mTASK predicts that a neutral zirconium vacancy in HfZrO4 in I41md (48-atom cell) has a calculated widest gap near the Fermi level of 2.993 eV and a calculated gap between filled and empty levels of 1.965 eV.
DD-r2SCANH predicts that a neutral Al-on-Ga antisite (site 2 of 3) in Cu4Ga3AlO8 in P2/m (32-atom cell) has a calculated widest gap near the Fermi level of 3.264 eV and a calculated gap between filled and empty levels of 3.264 eV.
HSE06+SOC gives BaCaZnS3 in Cmcm a calculated widest gap near the Fermi level of 3.140 eV and a calculated gap between filled and empty levels of 3.140 eV.
HSE06+D3(BJ) predicts that a scandium substitutional on titanium (next to 3 S and 3 Se) in Ti2Pt3S5Se5 in P1 (1 in 4) has a calculated widest gap near the Fermi level of 0.626 eV and a calculated gap between filled and empty levels of 0.000 eV.
HSE06 hybrid DFT predicts that a neutral Cd vacancy (site 2 of 3) in Cd3Zn4O7 in R3m (42-atom cell) has a calculated widest gap near the Fermi level of 0.308 eV, a calculated gap between filled and empty levels of 0.000 eV and a largest spin moment on one atom of 0.651 μB.
revPBE0 gives Mn substituting for As in Cu3AsS4 in Pmn21 (1 in 4) a calculated widest gap near the Fermi level of 0.631 eV, a calculated gap between filled and empty levels of 0.631 eV, a net spin moment of the cell of 2 μB and a largest spin moment on one atom of 3.718 μB. Measurements on undoped Cu3AsS4 (Pmn21) find a band gap of 1.24 eV.
DFT-LDA predicts that a tellurium substitutional on bismuth (site 2 of 2) in SrPdBi2O6 in R3 (1 in 8) (remark: doubtful: the cells may differ in a second way, such as a distortion that only some of them made, so their differences needn't come from the stated change) has a calculated widest gap near the Fermi level of 0.260 eV and a calculated gap between filled and empty levels of 0.000 eV.
GW (G0W0@HSE06) predicts that a neutral Te vacancy in Zn3S2Te in Imm2 (30-atom cell) has a calculated widest gap near the Fermi level of 3.162 eV and a calculated gap between filled and empty levels of 3.162 eV.
HSE06 hybrid DFT gives an antimony substitutional on selenium in Cd2SeTe in Pmc21 (1 in 8) (remark: doubtful) a calculated widest gap near the Fermi level of 0.531 eV.
r2SCAN meta-GGA predicts that a neutral tellurium vacancy in MgCd2S2Te in P3m1 (24-atom cell) has a calculated widest gap near the Fermi level of 1.175 eV and a calculated gap between filled and empty levels of 1.175 eV.
HSE06 hybrid DFT gives a neutral nickel vacancy (site 2 of 2) in ScNi2AsO6 in R3 (40-atom cell) a calculated widest gap near the Fermi level of 1.124 eV, a calculated gap between filled and empty levels of 0.803 eV, a net spin moment of the cell of 0.000 μB and a largest spin moment on one atom of 1.712 μB.
DD-RSH-CAM gives a neutral tellurium vacancy (next to 2 Be and 2 Cd) in BeCd4Te5 in Imm2 (30-atom cell) a calculated widest gap near the Fermi level of 2.181 eV and a calculated gap between filled and empty levels of 2.181 eV.